DFT results

MgAgAs-type HfNiSn was studied in vdW-DF2, where its bulk modulus B_0 equals 106 GPa.
SrIn2As2 [P63/mmc] was studied in RPBE, where its bulk modulus B_0 equals 38 GPa.
Within hybrid DFT (HSE06), tetragonal zircon BiVO4 is found to have a bulk modulus B_0 of 122 GPa. Experimentally, BiVO4 (C2/c) has a bulk modulus of 150 GPa.
Within PBE0, Reuss's bound, as under hydrostatic pressure, O3-LiCoO2 is found to have a bulk modulus B_0 of 161 GPa. In experiments on LiCoO2 (R-3m), the bulk modulus is 149 GPa (powder, high-pressure X-ray diffraction).